DFT results

tetragonal BaZn3Al4 in P4/mmm
functional: HSEsol
cell volume per atom: 20.0 Å³ per atom

BaMgN12 in F222
functional: DFT-LDA
cell volume per atom: 13.0 Å³ per atom

Rh3PtAl4 in Pmmm, at 1.5 GPa
functional: HSE06 hybrid DFT
cell volume per atom: 13.3 Å³ per atom

rhombohedral SrCaPt3Zn in R3m, -0.75% uniaxial strain along [1-100]
functional: DFT-LDA
cell volume per atom: 18.1 Å³ per atom

cubic Rb2LiIrF6 in Fm-3m
functional: DFT (PBEsol)
cell volume per atom: 13.9 Å³ per atom

rhombohedral ZrSn2S6 in R-3
functional: HSE06+D3(BJ)
cell volume per atom: 21.9 Å³ per atom

KZnP in P63/mmc
functional: HSE06 hybrid DFT
cell volume per atom: 24.7 Å³ per atom
experiment: volume 24.48 Å³/atom (diffraction)

BiInO3 in Pna21, +1% biaxial strain in the (010) plane
functional: r2SCAN meta-GGA
cell volume per atom: 14.3 Å³ per atom
experiment: unstrained BiInO3 (Pna21): volume 13.99 Å³/atom (diffraction)

Pd8TeS in P-4, -0.8% biaxial strain in the (001) plane
functional: HSE12s
cell volume per atom: 15.8 Å³ per atom

tetragonal SrGaInS4 in P4/nbm
functional: r2SCAN meta-GGA
cell volume per atom: 24.9 Å³ per atom

monoclinic Tl2SrPb2Se4 in C2/m
functional: r²SCAN+rVV10
cell volume per atom: 31.4 Å³ per atom

orthorhombic La3Y3MgIn2Al3 in Imm2
functional: PET-OMat-S (machine-learned potential)
cell volume per atom: 27.1 Å³ per atom

tetragonal ZnTl2SnSb4 in I-42m
functional: MACE-MPA-0 (machine-learned potential)
cell volume per atom: 35.1 Å³ per atom

monoclinic K2AcLaSe4 in P2/m
functional: r²SCAN+SOC
cell volume per atom: 33.5 Å³ per atom

rhombohedral MgCN2 in R-3m, -0.5% uniaxial strain along [0001]
functional: CHGNet 0.3.0 (machine-learned potential)
cell volume per atom: 11.3 Å³ per atom

rhombohedral Ba4N2FI in R-3m
functional: r²SCAN-L
cell volume per atom: 27.0 Å³ per atom

hexagonal LaZnSi in P-6m2
functional: DFT-LDA
cell volume per atom: 21.3 Å³ per atom

cubic MgGd3O in Pm-3m
functional: DFT (PBEsol)
remark: not the ground state
cell volume per atom: 22.4 Å³ per atom

trigonal HfV2Rh9 in P-3m1, +1.6% biaxial strain in the (0001) plane
functional: HSE06 hybrid DFT
cell volume per atom: 14.1 Å³ per atom

monoclinic CdZnTe2 in Cm
functional: PET-OMat-S (machine-learned potential)
cell volume per atom: 32.8 Å³ per atom

tetragonal ZrZn2Ga in P4/mmm
functional: r2SCAN meta-GGA
cell volume per atom: 16.4 Å³ per atom

Heusler ScCu2In in Fm-3m, +2% biaxial strain in the (001) plane
functional: HSE06 hybrid DFT
cell volume per atom: 16.7 Å³ per atom
experiment: unstrained ScCu2In (Fm-3m): volume 16.09 Å³/atom (diffraction)

orthorhombic BaMnSnSb in Cmcm
functional: MACE-MPA-0 (machine-learned potential)
cell volume per atom: 29.1 Å³ per atom

tetragonal AgNi2AlO4 in I-42m, +1.2% biaxial strain in the (110) plane
functional: SevenNet-l3i5 (machine-learned potential)
cell volume per atom: 12.7 Å³ per atom